{"formula": "manganese(III) fluoride (MnF3)", "sg": "Pm-3m", "case": "AFM, alternating (111) planes", "experiment": "MnF3 (monoclinic, C2/c): ordered moment = 4 μB (for Mn, neutron diffraction)", "xc": "vdW-DF-cx", "mean density of states in a window of roughly ±0.4 eV centred on E_F [states/eV per atom]": 0.546, "largest atomic spin magnetic moment [μB]": 3.335}
{"formula": "Ni7Co", "sg": "R-3m", "xc": "GGA-PBEsol", "enthalpy of formation [eV per atom]": 0.11}
{"formula": "Mn3Zn11", "sg": "Immm", "case": "ε_biax = -2% in the (001) plane", "xc": "GGA-PBEsol", "mean density of states in a window of roughly ±0.4 eV centred on E_F [states/eV per atom]": 0.506, "spin polarization near the Fermi level [%]": -26.30, "largest atomic spin magnetic moment [μB]": 3.190, "E_strained − E_unstrained [meV atom⁻¹]": 7.124, "half-trace of the in-plane stress tensor (compression negative) [GPa]": -4.345}
{"formula": "Fe3CoS6", "sg": "R-3", "xc": "PET-OMat-S (machine-learned potential)", "remark": "without LO-TO splitting", "highest optical phonon frequency at Γ [cm⁻¹]": 339}
{"formula": "Hf15Co", "sg": "Cmmm", "xc": "SevenNet-0 (machine-learned potential)", "minimum optical phonon frequency ω_min at the Γ point (imaginary modes negative) [cm⁻¹]": -69.65}
{"formula": "InGa6N4As3", "sg": "R3m", "case": "ε_biax = +1% in the (0001) plane", "xc": "MACE-MPA-0 (machine-learned potential)", "E_strained − E_unstrained [meV atom⁻¹]": 1.451, "half-trace of the in-plane stress tensor (compression negative) [GPa]": 1.364}
{"formula": "LaIrPd", "sg": "Imma", "case": "+4.5% biaxial strain in the (001) plane", "xc": "LDA", "mean density of states in a window of roughly ±0.2 eV centred on E_F [states/eV per atom]": 0.631}
{"formula": "CH7N7O4", "sg": "Pc", "case": "under an applied pressure of 4 GPa", "xc": "LDA", "electron effective mass [m0]": 2.83}
{"formula": "Zr6CBi", "sg": "R-3", "xc": "r²SCAN", "enthalpy of formation [eV per atom]": -0.40}
{"formula": "HfMo2Si2C5", "sg": "P3m1", "xc": "GGA-PBEsol", "mean density of states in a window of roughly ±0.2 eV centred on E_F [states/eV per atom]": 0.224}
{"formula": "NbRu2Al", "sg": "P4/mmm", "experiment": "NbRu2Al (Fm-3m): volume = 14.43 Å³/atom (diffraction)", "xc": "GGA-PBEsol", "V/N [A^3/atom]": 14.4}
{"formula": "Cs3NbSe2Te2", "sg": "Fmm2", "xc": "PBEsol+D3(BJ)", "V/N [A^3/atom]": 39.9}
{"formula": "ScTlSe2O8", "sg": "P-3m1", "xc": "mTASK", "remark": "doubtful", "hole conductivity effective mass (directional harmonic mean) [m0]": 4.992}
{"formula": "CrBi4Te7", "sg": "C2/m", "case": "ε_biax = -0.8% in the (010) plane", "xc": "GGA-PBEsol", "lattice constant a [angstrom]": 13.92, "lattice parameter b [angstrom]": 4.345, "c-axis length [angstrom]": 12.96, "density [g/cm³]": 7.804, "⟨d_NN⟩ [angstrom]": 2.926, "shortest Te–X distance (X in the first shell) [angstrom]": 2.682}
{"formula": "Ti6CO2", "sg": "P-31m", "xc": "LDA", "V/N [A^3/atom]": 11.8}
{"formula": "ZrTiVN4", "sg": "Cmc2_1", "xc": "LDA", "remark": "doubtful: it includes the strain energy of another functional's geometry", "enthalpy of formation [eV per atom]": -1.69}
{"formula": "CoAl6Ge2", "sg": "P-62m", "case": "ordered P-62m structure with 50% unlike-atom pairs", "xc": "TASK", "mean density of states in a window of roughly ±0.4 eV centred on E_F [states/eV per atom]": 0.190}
{"formula": "MgMnSe2", "sg": "P-4m2", "case": "ε_biax = +2% in the (001) plane", "xc": "HSE12", "electron effective mass [m0]": 0.18}
{"formula": "Zn2GeSn3O6", "sg": "Cm", "xc": "r²SCAN", "electron effective mass [m0]": 0.50}
{"formula": "Cs2AuBi", "sg": "Cmcm", "case": "ε_biax = +1.5% in the (100) plane", "xc": "r²SCAN", "V/N [A^3/atom]": 45.8}
{"formula": "ReFe", "sg": "Pmma", "xc": "GGA-PBEsol", "S-wave velocity of the polycrystalline material [km/s]": 3.368, "Debye characteristic temperature from elastic data [K]": 485.4}
{"formula": "Ta2V2Si4As3P", "sg": "I4mm", "xc": "GGA-PBEsol", "computed band gap E_g [eV]": 0.00}
{"formula": "Zr3In2Ga", "sg": "P4/mmm", "case": "uniaxial strain ∥ [100]: -0.75%", "xc": "HSE06", "mean density of states in a window of roughly ±0.2 eV centred on E_F [states/eV per atom]": 0.538, "E_strained − E_unstrained [meV atom⁻¹]": 0.617, "uniaxial stress σ (positive in tension) [GPa]": -1.345}
{"formula": "Mg6CuGa", "sg": "Amm2", "case": "sheared by +0.75% between the [100] and [010] axes", "xc": "LDA", "remark": "doubtful: the k-mesh, or the interpolation on it, may be too coarse", "mean density of states in a window of roughly ±0.2 eV centred on E_F [states/eV per atom]": 0.286}
{"formula": "TiMoRuCo3", "sg": "R3m", "xc": "GGA-PBEsol", "V/N [A^3/atom]": 12.4}
{"formula": "AuCd2SnBi", "sg": "P3m1", "xc": "MACE-MPA-0 (machine-learned potential)", "elastic stiffness constant C44 [GPa]": 18.38, "Poisson's ratio (Hill)": 0.424, "polycrystalline longitudinal elastic wave velocity v_l [km/s]": 2.395, "S-wave velocity of the polycrystalline material [km/s]": 0.869, "Debye characteristic temperature from elastic data [K]": 97.42}
{"formula": "HgBe3S3Se", "sg": "Pmm2", "xc": "r²SCAN", "bulk modulus B_0 [GPa]": 82}
{"formula": "zinc orthovanadate (Zn3V2O8)", "sg": "R-3m", "case": "ε_biax = +2% in the (0001) plane, all other strains zero", "experiment": "unstrained Zn3V2O8 (Cmce): band gap = 2.96 eV (powder, UV-vis absorption edge with integrating sphere)", "xc": "optPBE-vdW", "computed band gap E_g [eV]": 2.92}
{"formula": "BaCaTi2O6", "sg": "Amm2", "case": "ε_biax = +3% in the (010) plane", "xc": "r²SCAN", "lattice constant a [angstrom]": 8.053, "lattice parameter b [angstrom]": 5.503, "c-axis length [angstrom]": 5.785, "density [g/cm³]": 4.781, "⟨d_NN⟩ [angstrom]": 2.030, "shortest Ca–X distance (X in the first shell) [angstrom]": 2.400}
{"formula": "Y2NiGe3", "sg": "P6/mmm", "case": "ε_biax = -1.5% in the (11-20) plane", "xc": "PET-OMat-S (machine-learned potential)", "V/N [A^3/atom]": 19.4}
{"formula": "UO2Cl2", "sg": "R-3m", "xc": "HSE06+D3(BJ)", "remark": "doubtful", "electron effective mass [m0]": 7.74}
{"formula": "LaFCl2", "sg": "P6_3/mmc", "case": "ε_biax = +0.8% in the (0001) plane", "xc": "HSE06+D3", "lattice constant a [angstrom]": 4.191, "c-axis length [angstrom]": 13.04, "density [g/cm³]": 3.831, "⟨d_NN⟩ [angstrom]": 2.705, "shortest Cl–X distance (X in the first shell) [angstrom]": 2.991, "largest Cl–ligand distance in the first coordination shell [angstrom]": 2.991}